Calculated properties

According to PBEsol, O11 Sc2 Ti4 (C2/m) has a cell volume per atom of 11.7 A^3/atom.
At the PBEsol level, In2 Ni1 (I4/mcm) shows a cell volume per atom of 18.1 A^3/atom.
According to BEEF-vdW, Au2 Ba1 Mg1 (R3̄m) has a cell volume per atom of 28.1 A^3/atom.
According to r2SCAN, Cu1 P1 S1 Si1 (R3m) (keeping the CuSiAsS lattice) has a calculated minimum direct band gap of 0.708 eV.
According to rMGGAC, ilmenite-type CaSnO₃ (+2% biaxial strain parallel to (0001)) (remark: doubtful: the run may have ended in a false, metastable or unconverged electronic or spin state) has a calculated band gap of 3.98 eV. In the lab, unstrained CaSnO3 (R-3) shows a band gap of 4.4 eV (powder, optical absorption).
At the DSH+SOC level, Ba2 Lu2 O5 (P4/mmm) (at 8 GPa) shows a calculated band gap of 4.78 eV.
At the r²SCAN+D3(BJ) level, Ag3InAl2Se6 (I-4) shows a cell volume per atom of 25.3 A^3/atom.
According to MACE-MPA-0 (machine-learned potential), Mo1 Nb1 W4 (C2/m) (under uniaxial strain of +3% in the [010] direction) has a cell volume per atom of 16.5 A^3/atom.